Simulation summary

Compound & Symmetry & System & Method & Remark & Result & observed \\
\hline
rock-salt NiO & - & at 15 GPa & PBE & doubtful & average volume per atom 8.5 Å³/atom & NiO (Fm-3m) at ambient pressure: volume 9.12 Å³/atom (diffraction) \\
Nb2CN & Pmm2 & +2% biaxial strain in the (100) plane, other dimensions held & PBE & - & average nearest-neighbor distance 2.269 Å; minimum first-shell distance around N 2.279 Å; maximum first-shell N–neighbour separation r_max 2.299 Å & - \\
Hf2N2O & #36 & - & r2SCAN & - & E_form -2.22 eV per atom & - \\
intermetallic TiNbGa2 & #47 & -0.75% biaxial strain in the (001) plane & PBEsol & - & density of electronic states g(E) within roughly 0.2 eV on either side of the Fermi level 0.500 states/eV per atom; average Fermi velocity 4.733 10⁵ m/s; E(ε) − E(0) 1.680 meV atom⁻¹ & - \\
tantalum tungsten molybdenum phosphide (TaWMoP3) & #156 & - & PBEsol & - & E_form -0.74 eV per atom & - \\
wurtzite InP & #186 & - & GW (G0W0 from PBE) & - & computed electronic band gap 1.06 eV & InP (P63mc): band gap 1.42 eV (nanostructure, 300 K, photoluminescence) \\
HfRuN2 & P-6m2 & - & PET-OMat-S (machine-learned potential) & without LO-TO splitting & ω_max(Γ) 417 cm-1 & - \\
BaSrZr2O6 & Fm-3m & - & MACE-MPA-0 (machine-learned potential) & - & E_form -3.36 eV per atom & - \\